| formula | symmetry | system | method | remark | result | measured |
|---|---|---|---|---|---|---|
| KLaTi2O6 | P4/mmm | -2.4% biaxial strain in the (001) plane | PBE | doubtful | CBM effective mass 0.61 m₀ | - |
| SrGa4 | I4/mmm | - | PBE | - | crystallographic density Dx 5.526 g/cm^3; average nearest-neighbour interatomic distance 2.778 Å; a-axis length 4.497 Å; lattice constant c 10.89 Å; mean distance between the strontium site and the 16 closest atoms 3.479 Å | a = 4.44, c = 10.75 Å (diffraction) |
| ScCu2GaO4 | P-3m1 | +3% biaxial strain in the (0001) plane | r²SCAN | - | volume 12.3 Å³/atom | - |
| Lu2TaNbO8 | P2 | +2.4% biaxial strain in the (010) plane | PBE | - | a-axis length 5.211 Å; cell parameter along the b axis 5.322 Å; lattice constant c 5.392 Å; crystallographic density Dx 8.392 g/cm^3; average nearest-neighbour interatomic distance 1.989 Å; minimum first-shell coordination distance d_min of Nb 1.871 Å | - |
| zinc-blende AlSb | - | +1% biaxial strain in the (001) plane | r²SCAN | - | volume 29.9 Å³/atom | unstrained AlSb (F-43m): volume = 28.86 Å³/atom (diffraction) |
| PdNi | P-3m1 | - | r²SCAN | doubtful: it includes the strain energy of another functional's geometry | ΔHf 0.10 eV per atom | - |
| ZrSSe | - | isolated sheet | HSE06@PBE | - | calculated direct band gap 2.310 eV | - |
| L10 PtFe | P4/mmm | - | optB86b-vdW | not the ground state; doubtful: the run may have ended in a false, metastable or unconverged electronic or spin state | electronic DOS in a window of about ±0.4 eV centered on the Fermi energy 1.253 states/eV per atom; maximum site-projected spin moment 2.837 μ_B | ordered moment = 2.8 μB (for Fe, by neutron diffraction, on a bulk sample) |
| InGaSSe | - | sheet | PBE+D3(BJ) | - | calculated direct band gap 1.301 eV | - |
| InGa2AlAs4 | Cm | - | PBEsol | - | volume 24.1 Å³/atom | - |
| CdZn3Se2Te2 | Pm | - | MACE-MPA-0+D3(BJ) (machine-learned potential) | - | volume 26.9 Å³/atom | - |
| Y2Sc2InN5 | I4mm | +1% biaxial strain in the (001) plane | PBEsol | - | strain-induced change in total energy 2.645 meV/atom; mean in-plane stress σ∥ (positive = tensile) 3.305 GPa | - |
| Pt7PdGeSi7 | Pm | +0.75% uniaxial strain along [001] | PBEsol | - | calculated E_gap 0.00 eV | - |
| Ga3AsSb2 | P3m1 | +1.2% uniaxial strain along [1-100] | PET-MAD-S 1.6 (machine-learned potential) | - | strain-induced change in total energy 1.024 meV/atom; tension-positive uniaxial stress 1.011 GPa | - |
| Sn | Ia-3 | - | TPSS | - | electronic DOS in a window of about ±0.2 eV centered on the Fermi energy 0.294 states/eV per atom | - |
| CdZnTe2 | P-4m2 | - | GW (G0W0 from PBEsol) | - | calculated direct band gap 1.637 eV | - |